Ti5Pt3Ni2Ge5 in C2 (at 10 GPa) was studied in hybrid DFT (HSE06), where its a-axis length equals 12.74 Å, its lattice parameter b equals 5.699 Å, its lattice constant c equals 9.000 Å, its crystallographic density Dx equals 9.330 g/cm^3, its mean distance to the closest neighbouring atom equals 2.427 Å and its distance from nickel to the closest atom in its first coordination shell equals 2.402 Å.

TiRuAl5 in #123 (-1% (001) biaxial strain) was studied in DFT (r2SCAN), where its a-axis length equals 4.073 Å, its lattice constant c equals 6.670 Å, its crystallographic density Dx equals 4.261 g/cm^3, its mean distance to the closest neighbouring atom equals 2.565 Å, its distance from ruthenium to the closest atom in its first coordination shell equals 2.463 Å and its distance from ruthenium to the furthest atom in its first coordination sphere equals 2.463 Å.

H8TiN2F6 in #164 was studied in HSE06+D3, where its a-axis length equals 5.935 Å, its lattice constant c equals 4.656 Å, its crystallographic density Dx equals 2.314 g/cm^3 and its mean distance to the closest neighbouring atom equals 1.370 Å. In experiments on it, a = 5.92, c = 4.702 Å (diffraction).

TaNb11 in #71 was studied in DFT (r2SCAN), where its a-axis length equals 4.661 Å, its lattice parameter b equals 9.385 Å, its lattice constant c equals 9.870 Å, its crystallographic density Dx equals 9.253 g/cm^3 and its mean distance to the closest neighbouring atom equals 2.848 Å.

Co2PdGeSi2 in P4/mmm was studied in DFT (r2SCAN), where its a-axis length equals 2.766 Å, its lattice constant c equals 9.586 Å, its crystallographic density Dx equals 7.996 g/cm^3, its mean distance to the closest neighbouring atom equals 2.446 Å, its distance from palladium to the closest atom in its first coordination shell equals 2.665 Å and its distance from palladium to the furthest atom in its first coordination sphere equals 3.133 Å.

Within rVV10, PdSe2 in P21/c (-1% biaxial strain in the (010) plane) is found to have an a-axis length of 4.212 Å, a lattice parameter b of 5.934 Å, a lattice constant c of 5.982 Å, a crystallographic density Dx of 6.524 g/cm^3, a mean distance to the closest neighbouring atom of 2.471 Å and a distance from palladium to the closest atom in its first coordination shell of 2.503 Å. When unstrained PdSe2 (distorted pyrite-type orthorhombic, Pbca) is measured, the density is 6.77 g/cm³.

Fe2Sb3 in #167 (-0.75% (0001) biaxial strain) was studied in DFT (PBEsol), where its a-axis length equals 6.313 Å, its lattice constant c equals 16.18 Å, its crystallographic density Dx equals 8.511 g/cm^3, its mean distance to the closest neighbouring atom equals 2.493 Å, its distance from iron to the closest atom in its first coordination shell equals 2.493 Å and its distance from iron to the furthest atom in its first coordination sphere equals 2.589 Å.

Hf6PtSn in R-3 was studied in DFT (r2SCAN), where its a-axis length equals 7.726 Å, its lattice constant c equals 9.465 Å, its crystallographic density Dx equals 14.10 g/cm^3 and its mean distance to the closest neighbouring atom equals 2.759 Å.

Fe2Pt3Al in #65 (nonmagnetic calculation) was studied in DFT (PBEsol), where its a-axis length equals 3.771 Å, its lattice parameter b equals 11.36 Å, its lattice constant c equals 7.341 Å, its crystallographic density Dx equals 15.30 g/cm^3 and its mean distance to the closest neighbouring atom equals 2.593 Å.

Within DFT (PBEsol), Sc4Co2PdZn in #166 (nonmagnetic calculation) is found to have an a-axis length of 4.493 Å, a lattice constant c of 22.10 Å, a crystallographic density Dx of 6.053 g/cm^3 and a mean distance to the closest neighbouring atom of 2.750 Å.

Within DFT (r2SCAN), AgCu2Cl4 in #111 is found to have an a-axis length of 5.229 Å, a lattice constant c of 5.988 Å, a crystallographic density Dx of 3.822 g/cm^3, a mean distance to the closest neighbouring atom of 2.321 Å, a distance from chlorine to the closest atom in its first coordination shell of 2.282 Å and a distance from chlorine to the furthest atom in its first coordination sphere of 2.552 Å.

ordered CsSrP0.5As0.5 in #99 (-1.5% (001) biaxial strain) was studied in hybrid DFT (HSE06), where its a-axis length equals 5.349 Å, its lattice constant c equals 8.311 Å, its crystallographic density Dx equals 3.819 g/cm^3, its mean distance to the closest neighbouring atom equals 3.251 Å, its distance from cesium to the closest atom in its first coordination shell equals 3.591 Å and its distance from cesium to the furthest atom in its first coordination sphere equals 3.619 Å.

Co5Al4 in I4/mmm was studied in DFT (PBEsol), where its a-axis length equals 7.591 Å, its lattice constant c equals 3.677 Å, its crystallographic density Dx equals 6.310 g/cm^3, its mean distance to the closest neighbouring atom equals 2.373 Å, its distance from aluminum to the closest atom in its first coordination shell equals 2.304 Å and its distance from aluminum to the furthest atom in its first coordination sphere equals 2.554 Å.

ordered Na0.5Li0.5TaO3 in #146 (ordered R3 structure with 46% unlike-atom pairs) was studied in hybrid DFT (HSE06), where its a-axis length equals 5.284 Å, its lattice constant c equals 15.05 Å, its crystallographic density Dx equals 6.679 g/cm^3 and its mean distance to the closest neighbouring atom equals 1.980 Å.

Si2H2Cl4 in P21/c (at 1 GPa) was studied in HSE06+D3, where its a-axis length equals 6.994 Å, its lattice parameter b equals 6.364 Å, its lattice constant c equals 8.253 Å, its crystallographic density Dx equals 1.879 g/cm^3, its mean distance to the closest neighbouring atom equals 1.755 Å and its distance from silicon to the closest atom in its first coordination shell equals 1.470 Å.

Cu4ZrSnS6 in Cm was studied in DFT (r2SCAN), where its a-axis length equals 6.672 Å, its lattice parameter b equals 11.34 Å, its lattice constant c equals 6.639 Å, its crystallographic density Dx equals 4.556 g/cm^3, its mean distance to the closest neighbouring atom equals 2.318 Å and its conventional-cell β equals 107.7 °.